DFT results

Calculations on Ba₃CsGe₂₄ [Fm3̄m] with r²SCAN yield a mass density of 5.32 g/cm³, an atomization energy per atom of 3.66 eV per atom and a total density of states (TDOS) at E_F of 0.261 per eV per atom. Calculations on B₄Ir₃OsY₂ [C2] with r²SCAN yield a bulk modulus of 208 GPa. With r2SCAN+U+rVV10, we obtain for Br₈HMo₂Rb₃ [Cm] a net spin moment of 0.00 μ_B/atom. With r2SCAN+rVV10, we obtain for potassium hexachloroniobate(V) (KNbCl₆) [P4̄n2] an E_form of -1.78 eV per atom. With r2SCAN+rVV10, we obtain for KMnO4 [I41/a] a bulk modulus of 29 GPa. Calculations on Gd4N3H2F [R3m] with r²SCAN yield an E_form of -1.78 eV per atom. With r2SCAN+U, we obtain for Mo₂NiO₆ [C2/m] a maximum local moment m_max of 1.64 μ_B, a saturation magnetization of 0.00 T and a FM stabilisation energy against the most favourable competing order of -70 meV per magnetic atom. With r²SCAN, we obtain for Lu₂MoO₆ [C2/c] an E_form of -3.16 eV per atom. With r²SCAN, we obtain for double perovskite Ca₂MgO₆Os a mass density of 5.67 g/cm³, an energy relative to competing phases of -48 meV atom⁻¹, an atomization energy per atom of 5.57 eV per atom and a total density of states (TDOS) at E_F of 0.34 per eV per atom. Calculations on lawrencite (iron dichloride) with r²SCAN yield an atomic volume of 22.4 Å^3/atom. In the lab, it shows a volume of 21.91 Å³/atom (diffraction). Calculations on Ba3TiTc2O9 [P4/mmm] with r2SCAN linear response yield a spin-wave bandwidth (linear response) of 246 meV, a Curie-Weiss temperature from linear response of -999 K and a spin-wave velocity (linear response) of 93.6 km/s. With HSEsol, we obtain for CaCuS₃Sc [P2₁/m] a theoretical VBM–CBM gap of 2.28 eV. With r2SCAN+U, we obtain for Ni2FeO3(OH) [Pm] a net spin moment of 0.12 μ_B/atom. With r²SCAN, we obtain for Al₂PtY [Cmcm] an atomic volume of 19.0 Å^3/atom. With r²SCAN, we obtain for LaTa3 [Fm-3m] an atomic volume of 20.6 Å^3/atom. Calculations on HfFeRu4Ge2 [I41/amd] with r2SCAN+rVV10 yield a net spin moment of 0.51 μ_B/atom. Calculations on Al₂GaNi₄Si [P4/mmm] with r²SCAN yield an atomic volume of 11.5 Å^3/atom. Calculations on AsCo₂La₂ [R3̄m] with PBE yield an E_form of -0.58 eV per atom. Calculations on ZnO [Pm-3n] with r2SCANh yield a theoretical direct gap E_g^dir of 2.25 eV and a mass density of 4.69 g/cm³. Experiment gives ZnO (P63mc) a band gap of 3.2 eV (300 K). Experiment gives ZnO (hexagonal, P63mc) a density of 5.66 g/cm³. With r2SCAN+rVV10, we obtain for AsLi₇Te₂ [Cmcm] an atomic volume of 19.1 Å^3/atom. With HSE06+D3, we obtain for Br₄ClCsLa₂ [C2/m] an atomic volume of 31.0 Å^3/atom. With r²SCAN, we obtain for AsCu₂Eu₂Si [Pc] a mass density of 7.10 g/cm³, an energy relative to competing phases of 90 meV atom⁻¹, an atomization energy per atom of 3.99 eV per atom and a total density of states (TDOS) at E_F of 0.82 per eV per atom. Calculations on CrPSe₃ [P2₁/m] with r2SCAN+rVV10 yield an atomic volume of 22.4 Å^3/atom. With r²SCAN, we obtain for KAgBi2Se4 [Imma] a mass density of 6.64 g/cm³, an energy relative to competing phases of 45 meV atom⁻¹ and an atomization energy per atom of 2.88 eV per atom.